Simulation summary

Calculations on delta-Y$_2$S$_3$ with LAK yield an a of 10.267 Å, a lattice parameter b of 4.072 Å, a c-axis lattice parameter of 17.856 Å and a unit cell parameter beta of 98.63 deg.

With HSE, we obtain for rock-salt MgS (Fm-3m) an a of 5.197 Å. Experimentally, it has a = 5.202 Å (298 K, powder X-ray diffraction).